beta-cristobalite SiO2 in I-42d by HSE06 hybrid DFT → lattice constant a 5.035 Å, c-axis lattice parameter 7.334 Å, ρ 2.146 g/cm3, average nearest-neighbor distance 1.609 Å, average distance between Si and its 4 nearest neighbours 1.609 Å; vs measured: a = 5.07, c = 7.17 Å (β-cristobalite); SiO2 (amorphous, fused quartz glass): density = 2.2 g/cm³ (293 K)
rutile-type CuF2 in P42/mnm by vdW-DF-cx (remark: doubtful: the run may have ended in a false, metastable or unconverged electronic or spin state) → N(E) within ~0.4 eV of EF 0.872 states/eV per atom, maximum spin magnetic moment on a single atom 0.000 Bohr magnetons; vs measured: CuF2 (monoclinic distorted rutile, P21/c): ordered moment = 0.75 μB (for Cu, neutron powder diffraction)
YLu in P-6m2, (1,1) superlattice by r2SCAN meta-GGA → E_f 0.0 eV/atom
Ba3PtPd8 in R-3m by r2SCAN meta-GGA → N(E) within ~0.4 eV of EF 0.609 states/eV per atom
ordered ZnS0.5Te0.5 in I-42d by PET-OMat-S (machine-learned potential) → E_f -0.6 eV/atom
Mn2Co2Pt2AlGa in Pmn21, (2,2) superlattice by r2SCAN meta-GGA → total magnetic moment per atom 1.3 μB/atom
Hf2ZrGeN4O2 in P4mm, (1,1) superlattice by DFT-LDA → calculated energy band gap 0.0 eV
CoCuF4 in P-421m, (2,2) superlattice by HSE06 hybrid DFT → maximum spin magnetic moment on a single atom 2.788 Bohr magnetons
TlAgSe in P4/nmm by PET-OMat-S (machine-learned potential) → E_f -0.3 eV/atom; vs measured: TlAgSe (phase not stated): formation enthalpy = -74.3 kJ/mol (298 K, EMF)
NbRuCoAl in F-43m by SOGGA → cell volume per atom 14 A^3/atom
ZrTiGaC in Pm, (1,1) superlattice by DFT (PBEsol) → E_f -0.8 eV/atom
V2Cr2GaSnC2 in P3m1, 1 + 1 superlattice by PET-OMat-S (machine-learned potential) → compression modulus 141 GPa